Calculated properties

[GGA-PBE] ordered Sc₀.₂₅Al₀.₇₅N [Cm], Ca substitutional on Sc (CaSc) (site 2 of 2), 1 in 4: substitutional energy = 3.89 eV
[DFT-LDA] C54 titanium disilicide [Fddd]: V/N = 13.5 Å³/atom [measured: volume 14.14 Å³/atom (diffraction)]
[GGA-PBE] InGa₂N₃ [P6₃mc], Fe substitutional on Ga (FeGa) (site 1 of 2), 1 in 12: lattice constant a = 3.340 Å, c = 16.39 Å, doped-site bond distance d_avg, averaged over the 4 nearest neighbours = 2.016 Å, volume change per atom = 0.102 %
[LAK] ordered MoS₀.₅Se₁.₅ [P2/m], 2D form, 2 layers: calculated minimum direct energy gap = 1.524 eV
[GGA-PBEsol] B₃AlN₄ [P3m1]: formation energy per atom = -1.11 eV/atom
[GGA-PBEsol] Al₃PSbAs [Cm] (remark: doubtful: it includes the strain energy of another functional's geometry): formation energy per atom = -0.33 eV/atom
[r²SCAN] MoVS₂Se₂ [P6̄m2], neutral Mo on the vanadium site (Mo(V)), 24-atom cell, from the pure elements (remark: doubtful: it includes the strain energy of another functional's geometry): formation energy E_f = 0.51 eV
[MACE-MPA-0 (machine-learned potential)] SrTiNi₂Sb₂ [R3m]: formation energy per atom = -0.62 eV/atom
[GGA-PBEsol] Cu₂CdSnO₄ [C2/m]: lowest optical phonon frequency at Γ (imaginary shown as negative) = 78.11 cm-1
[SevenNet-0 (machine-learned potential)] AgTlTe [Pnma], (010) surface, 9.9 Å film (remark: doubtful: the cells may differ in a second way, such as a distortion that only some of them made, so their differences needn't come from the stated change): E_surf = 0.21 J/m²
[PBE+D3(BJ)] Mo3TaS6Se2 [P3m1]: density of states N(E) averaged over approximately EF ± 0.4 eV = 0.180 states/eV per atom
[PET-OMat-S (machine-learned potential)] ordered MnSe₀.₅Te₀.₅ [R3m], (112̄0) surface, 8.5 Å film (remark: not the ground state): E_surf = 0.29 J/m²
[GGA-PBEsol] HfWIr2O8 [Pmmm]: mass per unit volume = 10.74 g cm⁻³, average nearest-neighbor distance ⟨dNN⟩ = 1.988 Å, lattice constant a = 3.134 Å, unit-cell parameter b = 6.534 Å, c = 6.606 Å, mean Ir–neighbor distance (6 nearest neighbors) = 2.026 Å
[DFT-LDA] rock-salt CdTe [Fm-3m], (110) surface, 6.4 Å film: density of states N(E) averaged over approximately EF ± 0.2 eV = 0.463 states/eV per atom
[GGA-PBE] ordered ZnSe₀.₂₅Te₀.₁₂₅S₀.₆₂₅ [Pm]: mean Te–neighbor distance (4 nearest neighbors) = 2.581 Å, mean S–neighbor distance (4 nearest neighbors) = 2.387 Å
[PBE0@PBE] LiBiCl₄ [C2/m]: calculated band gap = 4.46 eV